Computed values

Within DFT-r2SCAN, ordered Ba0.5Sr0.5HfO3 (Fm-3m) is found to have a V/N of 14.3 Å³ per atom.
Within the study of adsorption in HSE06+D4 (starting from r²SCAN's structures), the (111) B2LaRu2 surface (Fddd) is found to have a HSE06+D4 adsorption energy of hydrogen of -1.04 eV.
Within DFT-r2SCAN, Pd7Sn4 (P3121) is found to have a ΔEf of -0.51 eV per atom.
La2Rh4Sb3Sn (P-4m2) was studied in DFT-r2SCAN, where its ΔEf equals -0.93 eV per atom.
AgAlZn (P3m1) was studied in DFT-r2SCAN, where its V/N equals 15.8 Å³ per atom.
Nb4GaB (Cmcm) was studied in DFT-r2SCAN, where its shear elastic modulus equals 85 GPa and its Young's modulus E equals 224 GPa.
Fe4Ge2Hf (P4_2/mnm) was studied in DFT-r2SCAN, where its V/N equals 13.9 Å³ per atom.
Li2MnO2 (P-3m1) was studied in r²SCAN+U, where its shear elastic modulus equals 64 GPa and its Young's modulus E equals 163 GPa.
Na2Cu5Si4O14 (P-1) was studied in r²SCAN+U, where its shear elastic modulus equals 42 GPa and its Young's modulus E equals 104 GPa.
Within DD-RSH-CAM, Ba3SeO6 (C2/m) is found to have a bandgap calculated with the DD-RSH-CAM functional of 6.28 eV.
Rh7In (Fm-3m) was studied in DFT-r2SCAN, where its V/N equals 14.3 Å³ per atom.
GaSSc2 (P6_3/mmc) was studied in r²SCAN+rVV10, where its calculated density equals 4.15 g/cc, its E_hull (compound itself excluded from the hull) equals 99 meV atom⁻¹, its cohesive energy per atom equals 4.99 eV per atom and its D(EF) equals 0.58 per eV per atom.
Within DFT-r2SCAN, the (100) surface of Ca4Al2N (Cmmm) is found to have an adsorption energy of the undissociated H2 molecule with the r²SCAN meta-GGA of -0.08 eV.
full-Heusler Co2CrGa was studied in DFT-r2SCAN, where its ΔEf equals -0.06 eV per atom.
SnTa8 (R-3) was studied in DFT-r2SCAN, where its ΔEf equals -0.01 eV per atom.
Within r²SCAN+rVV10, AgIn5Se8 (P-42m) is found to have a V/N of 28.3 Å³ per atom. Experiment gives it a volume of 27.86 Å³/atom (diffraction).
Within DFT-PBEsol, Zr3N (R-3c) (compare: mixture) is found to have a GGA-PBEsol atomic volume of 17.66 Å³ per atom and a PBEsol formation energy of -1.020 eV per atom.
Within DFT-r2SCAN, Co4Fe3Ge (Im-3m) is found to have a net spin moment of 1.96 μ_B/atom.
Within r²SCAN+rVV10, the (001) AsGeTe2Zr2 surface (P-4m2) is found to have an E_surf of 0.21 J m⁻².
Within RPBE, the (001) OScTi surface (P4/nmm) is found to have a DFT (RPBE) adsorption energy for N* of -0.89 eV.
In3Rb2 (I4/mmm) was studied in DFT-r2SCAN, where its compression modulus equals 19 GPa.
Bi4Ca3 (Cmcm) was studied in r²SCAN+rVV10, where its calculated density equals 7.11 g/cc, its E_hull (compound itself excluded from the hull) equals 48 meV atom⁻¹, its cohesive energy per atom equals 3.17 eV per atom and its D(EF) equals 0.38 per eV per atom.
Within DFT-r2SCAN, Co15Ge16InMg16 (I-42m) is found to have a shear elastic modulus of 50 GPa and a Young's modulus E of 125 GPa.
Within the study of a defect (r²SCAN, along one configuration coordinate), a Ti dopant on an Ag site (Ti_Ag) in Ag2CdS4Si (Pmn2_1) is found to have a full width at half maximum of the defect emission at 300 K of 0.31 eV and a Huang–Rhys parameter S of the defect center of 7.6.